[LDA] AlCd₂AgSe₄ in No. 121: calculated bandgap = 0.66 eV
[HSE] ordered Mg₀.₂₅Zn₀.₇₅CN₂ in No. 166: calculated bandgap = 3.40 eV
[HSE] Ga₅NPAs₃ in No. 44: calculated bandgap = 0.93 eV
[HSE] magnesium orthotitanate (Mg₂TiO₄) in No. 74, (010) biaxial strain, ε = -1.6%: calculated bandgap = 5.13 eV
[LDA] HgMn₂C in No. 166: calculated bandgap = 0.00 eV
[BEEF-vdW] Al2TeSe in P-3m1: calculated bandgap = 1.47 eV
[HSE] sodium dichromate (Na₂Cr₂O₇) in No. 12: calculated bandgap = 3.77 eV
[HSE06+D3(BJ)] C₇H₃IN₄ in No. 4: calculated bandgap = 3.50 eV
[B1WC] SnSrSe₂ in No. 8: calculated bandgap = 1.06 eV
[HSE] Sn₄SO₇ in No. 146, +1.5% shear, axes [0001] and [11̄00]: calculated bandgap = 1.48 eV
[evGW@r²SCAN] KTlCl4 in I41/a, +4.5% biaxial strain in the (100) plane, other dimensions held: calculated bandgap = 6.25 eV
[HSE06+D3] C₁₀H₃Br₂Cl₂IN₂ in No. 1: calculated bandgap = 4.22 eV
[GGA-PBEsol] Pt6AlIn in P4/mmm, P4/mmm order with 33% unlike pairs: calculated bandgap = 0.00 eV
[HSE] Cu₃PbS₂Se₂ in No. 42: calculated bandgap = 0.00 eV
[BEEF-vdW] W₂NbTe₆ in No. 8: calculated bandgap = 0.00 eV
[vdW-DF-cx] Ga₂ZnY₃ in No. 139, (001) biaxial strain, ε = +3%: calculated bandgap = 0.00 eV
[HSE12] CaPdPtGe2 in I-4m2: calculated bandgap = 0.00 eV
[HSE06+D3(BJ)] In₂Bi₂Sb₂Se₉ in No. 12: calculated bandgap = 0.77 eV
[DD-RSH-CAM] Gd₂CN₂O₂ in No. 164, (0001) biaxial strain, ε = +0.75%: calculated bandgap = 5.78 eV
[HSE] iron(II) bromide (FeBr₂) in No. 12, in the MnBr₂ lattice (remark: doubtful): calculated bandgap = 3.09 eV
[DD-RSH-CAM] strontium chloride (SrCl₂) in No. 164: calculated bandgap = 8.58 eV; vs observed: SrCl2 (Fm-3m): band gap = 7.5 eV (Cl K and L2)
[HSE] Al₅Cu₂NiCoRu in No. 38, uniaxial strain ε = -2.4% along [001]: calculated bandgap = 0.00 eV
[r²SCAN0] Sc₂Se₂Te in No. 71, (001) biaxial strain, ε = -1%: calculated bandgap = 2.23 eV
[r²SCAN] Au₆TaSb in No. 123: calculated bandgap = 0.00 eV
[HSE] Cs2PdS2 in Immm: calculated bandgap = 2.23 eV
[AM05] YSi₃ in No. 139: calculated bandgap = 0.00 eV
[HSEsol+SOC] RhLa₃Te₂ in No. 139, in the La₃RhSe₂ lattice: calculated bandgap = 0.00 eV
[evGW@r²SCAN] SnBa₆O₈ in No. 225: calculated bandgap = 3.01 eV
[HSE] Ba3WO6 in Fm-3m, at 5 GPa: calculated bandgap = 4.15 eV
[HSEsol] orthorhombic dichromium boride: calculated bandgap = 0.00 eV; vs observed: band gap = 0 eV (a metal, no gap)
[r²SCAN] BaSrAu3Pb4As in Pmm2, on the lattice of BaSrAu3Al4As: calculated bandgap = 0.00 eV
[BLYP] Ga2PAs in Cm, +3% biaxial strain in the (010) plane, other dimensions held: calculated bandgap = 0.37 eV; vs observed: unstrained Ga2PAs (alloy, F-43m): band gap = 2.0 eV (300 K)